First-principles data

CrRu₂ZnGa (space group Pmmn), (2+2) SL | PBEsol | net magnetic moment 0.22 μB/atom
Cs2Al2BiAsH2 (space group P3m1), 2 + 2 superlattice | PBEsol | volume 26.7 Å³/atom
AgCuAlGaSe2Te2 (space group C2), 1 + 1 superlattice | HSE06 | calculated band gap 1.53 eV
B1 potassium bromide | QSGW | calculated band gap 8.03 eV; vs experiment: band gap 7.4 eV
Mo₆AlPt (space group P4̄m2), (2+2) SL | PET-MAD-S 1.6 (machine-learned potential) | shear modulus (Hill average) 114.8 GPa | Young's modulus (Hill average) 291.4 GPa | Poisson's ratio (Hill average) 0.269 | longitudinal speed of sound in a polycrystal 5.799 km/s | transverse speed of sound in a polycrystal 3.262 km/s | elastic Debye temperature 434.8 K
Fe₃Ge (space group Pm3̄n) | HSE06 | net magnetic moment 2.11 μB/atom; vs experiment: Fe3Ge (ε (hexagonal), P63/mmc): saturation moment per atom 1.65 μB
fluorite-type platinum dialuminide (space group Fm3̄m) | r2SCAN | Poisson's ratio (Hill average) 0.358 | longitudinal speed of sound in a polycrystal 5.001 km/s | transverse speed of sound in a polycrystal 2.349 km/s | elastic Debye temperature 305.2 K
rutile WO2 (space group P42/mnm) | PBEsol | elastic constant C33 535.0 GPa | elastic constant C44 153.9 GPa | Poisson's ratio (Hill average) 0.287
Hf₆Ge₂N (space group P3̄1m) | PBEsol | volume 19.1 Å³/atom
YAgSi (space group P6₃/mmc) | HISS | volume 20.7 Å³/atom
SrAuZn (space group Pnma) | SevenNet-l3i5 (machine-learned potential) | formation energy -0.58 eV/atom
HfTiCl₆ (space group P3̄1m) | r2SCAN+D3(BJ) | formation energy -2.01 eV/atom
ScSe2 (space group P4/nmm) | PET-OMat-S (machine-learned potential) | formation energy -1.27 eV/atom
Sc₃Cu₂ (space group P3̄m1) | PBEsol | density of states within about 0.4 eV of the Fermi level 1.099 states/eV per atom
A15 Ti₃Au | HSE06 (remark: doubtful: it includes the strain energy of another functional's geometry) | formation energy -0.34 eV/atom
LiNaTa₂Se₆ (space group Amm2) | r2SCAN | mean electron effective mass 0.79 m_e